| Formula | Space group | Case | Theory | Remark | Volume [Å³ per atom] | experimental value |
|---|---|---|---|---|---|---|
| ordered HfSn₀.₅Si₀.₂₅Ge₀.₂₅O₄ | P4̄m2, No. 115 | uniaxially strained by -3% along [100] | GGA-PBEsol | doubtful: the cells may differ in a second way, such as a distortion that only some of them made, so their differences needn't come from the stated change | 12.0 | - |
| NbO₅Ta | P2/m, No. 10 | - | r²SCAN | - | 13.8 | - |
| FeMo₂ | Fmmm, No. 69 | - | PET-OMat-S (machine-learned potential) | - | 14.4 | - |
| InLuNi₂Y | Amm2, No. 38 | (100) biaxial strain, ε = +2% | MACE-MPA-0 (machine-learned potential) | - | 20.5 | - |
| Bi₂LiNbO₆ | Pm, No. 6 | - | GGA-PBEsol | - | 16.1 | - |
| CdI2-type palladium ditelluride | - | (0001) biaxial strain, ε = +1.6% | GGA-PBEsol | - | 24.2 | unstrained PdTe2 (P-3m1): volume 23.90 Å³/atom (113 K, diffraction) |
| BiLi | P4/mmm, No. 123 | - | PET-OMAD-S (machine-learned potential) | - | 23.1 | - |
| ordered MoS₁.₅Te₀.₅ | P3̄m1, No. 164 | - | PBE+D3(BJ) | - | 18.9 | - |